In2Ga4ScAlO12 (P1)
functional: MACE-MPA-0 (machine-learned potential)
remark: doubtful: it relaxed to a cell whose proportions differ from the given one's by over 8%
bulk modulus K: 130 GPa

CdZnSSe (R3m), Ag substituting for Zn, 1 in 7
functional: PET-OMAD-S+D3(BJ) (machine-learned potential)
energy of substitution: 1.54 eV

hexagonal FeSe
functional: PBE
V/N: 16.1 Å³ per atom
observed: volume = 17.06 Å³/atom (diffraction)

WSTe (Pm)
functional: PBE+D3(BJ)
V/N: 21.3 Å³ per atom

InBPAs (P3m1, No. 156), neutral In monovacancy (V_{In}), pure-element reservoirs, 36-atom supercell
functional: revTPSS
remark: doubtful: it includes the strain energy of another functional's geometry
formation energy: 0.07 eV

FeB-type YNi (Pnma)
functional: PBEsol
ΔHf: -0.43 eV/atom

C2GeSi5 (Cm)
functional: PET-OMat-S (machine-learned potential)
V/N: 15.5 Å³ per atom

TaWS4 (P-6m2, No. 187)
functional: r²SCAN
electronic DOS in a window of about ±0.4 eV centered on the Fermi energy: 0.325 states/eV per atom

TaMoSe4 (P-6m2, No. 187), Bi substitutional on Se (Bi_{Se}) (next to 3 Mo), site fraction 1/16
functional: MACE-MPA-0 (machine-learned potential)
remark: doubtful: it includes the strain energy of another functional's geometry
energy of substitution: 1.78 eV

orthorhombic GeS (Pnma, No. 62), 2D sheet, 2 ML
functional: LDA
cleavage energy: 0.59 J m⁻²

Nb2AsP(010) surface (Imm2, No. 44), 8.5 Å thin film
functional: PET-OMat-S (machine-learned potential)
specific surface energy: 2.38 J m⁻²

Cr, (001) film, about 10 Å thick, with Mn for the outermost Cr
functional: PBE
remark: doubtful
electronic DOS in a window of about ±0.2 eV centered on the Fermi energy: 0.522 states/eV per atom
spin polarization ratio near the Fermi energy: 7.20 %
largest local spin magnetic moment μ_spin: 3.301 Bohr magnetons

LiSrN (P4_2/mmc, No. 131), neutral native N interstitial (N_{i}), pure-element reservoirs, 24-atom supercell
functional: PBE+D3
remark: doubtful: it includes the strain energy of another functional's geometry
formation energy: 0.57 eV

MoCu2Rh (P-6m2, No. 187)
functional: PBE
electronic DOS in a window of about ±0.4 eV centered on the Fermi energy: 0.833 states/eV per atom

Nb2SC (Imm2), (010) surface, 6.4 Å film
functional: BLYP
remark: doubtful: it includes the strain energy of another functional's geometry
specific surface energy: 1.20 J m⁻²

WMoS4 (Pmmn, No. 59), 2D sheet, 1-layer
functional: PBE0@PBE
computed Eg: 2.98 eV
observed: WMoS4 (alloy, P63/mmc): optical gap = 1.87 eV (1 layer, reflectance contrast at room temperature)

AgCuF4 (P2_1/c, No. 14)
functional: MS2
remark: doubtful: so small a gap may close between the k-points
computed Eg: 0.08 eV

Ti2HfCN2 (Immm, No. 71), with -0.8% equibiaxial strain parallel to (100) in the ordered crystal's frame
functional: PBE
electronic DOS in a window of about ±0.4 eV centered on the Fermi energy: 0.317 states/eV per atom

Te-I
functional: LDA
length of lattice vector a: 4.278 angstrom
c-axis lattice parameter: 5.927 angstrom
observed: a = 4.45, c = 5.95 Å (hexagonal, helical chains, 295 K)

Li3Ga2AlO6 (C2/m, No. 12)
functional: PBE
remark: doubtful
hole effective mass (harmonic mean over directions): 1.159 m₀

HfS2(110) surface (I-42d, No. 122), 7.8 Å thin film
functional: PBE0@PBE
remark: doubtful: the cells may differ in a second way, such as a distortion that only some of them made, so their differences needn't come from the stated change
computed direct band gap: 3.601 eV

Mg3Ag5 (C222)
functional: EAM (force field)
remark: doubtful: it relaxed to a cell whose proportions differ from the given one's by over 8%
V/N: 18.8 Å³ per atom

Pb2TeS (R-3m), C substituting for S, under -1.5% of biaxial strain in the (0001) plane ({111} on the underlying cubic axes), 1 in 7
functional: MACE-MPA-0 (machine-learned potential)
energy of substitution: 5.39 eV

NiPt2Pd3Si3 (Amm2)
functional: PBE
ΔHf: -0.62 eV/atom